DFT results

CaGePtSi₂ in No. 107, (100) slab, 6.4 Å film / DFT (r2SCAN) (remark: doubtful) / near-Fermi-level density of states (DOS, window half-width ≈ 0.2 eV): 0.454 states/eV per atom
TiAuAl2 in P4/mmm, neutral Au vacancy, 32-atom cell / DFT-PBEsol / near-Fermi-level density of states (DOS, window half-width ≈ 0.4 eV): 0.544 states/eV per atom
NiPd₂ in No. 139 / DFT-PBEsol / calculated band-gap energy: 0.00 eV
sodium hexafluoroscandate in No. 14 / hybrid DFT (HSE06) / V/N: 13.3 Å³/atom; vs expt.: volume 13.20 Å³/atom (diffraction)
LaIrAl2 in R3m, (11-20) surface, 6.5 Å film / DFT (LDA) / vacuum work function: 3.93 eV
CdZn2Te3 in Cm, B substituting for Zn, 1 in 10 / DFT (LDA) / calculated largest energy gap near the Fermi level: 0.635 eV / calculated ε(lowest unoccupied) − ε(highest occupied): 0.000 eV
ZrTiN in C2/m, (010) surface, 7.9 Å film / PET-OMat-S (machine-learned potential) / γ_surf: 2.02 J/m²
Cu3Ge in I4/mmm, (100) surface, 3.7 Å film / DFT-PBEsol / near-Fermi-level density of states (DOS, window half-width ≈ 0.2 eV): 0.372 states/eV per atom
beta-gallium(II) sulfide / RS-DDH / calculated largest energy gap near the Fermi level: 2.535 eV / calculated ε(lowest unoccupied) − ε(highest occupied): 2.535 eV; vs expt.: band gap 2.5 eV
As₂GaK₂Na, (010) surface slab, about 7 Å thick, with Cs for the outermost K / hybrid DFT (HSE06) / VBM depth below vacuum: 1.74 eV
AsIn₅PSb₃ in No. 44, (010) slab, 4.5 Å film / hybrid DFT (HSE06) / calculated smallest direct gap: 1.409 eV
In2Al2P3As in Cmm2 / DFT (r2SCAN) / cell parameter a: 8.088 Å / unit cell dimension b: 8.116 Å / lattice parameter c: 5.744 Å
As₄Br₄S₃Se in No. 8 / rVV10 / me*: 0.26 m0
BaZn3Ga in I4mm, (100) surface, 4.5 Å film / DFT (LDA) (remark: doubtful: it includes the strain energy of another functional's geometry) / γ_surf: 0.89 J/m²
HfNi₄Ti in No. 216, neutral Hf_{Ti}, 24-atom cell / hybrid DFT (HSE06) / near-Fermi-level density of states (DOS, window half-width ≈ 0.4 eV): 0.551 states/eV per atom
MgSe₂Zn in No. 26, P_{Se} (site 2 of 2), 1 in 16 / DFT-PBEsol / M_tot per cell: 0.933 μB / largest local magnetic moment (spin contribution): 0.295 μB